Calculated properties

Formula	Theory	Unit cell dimension a [angstrom]	experiment
fluorite-type LuH2	optB86b-vdW	4.990	a = 5.033 Å (cubic fluorite-type, powder)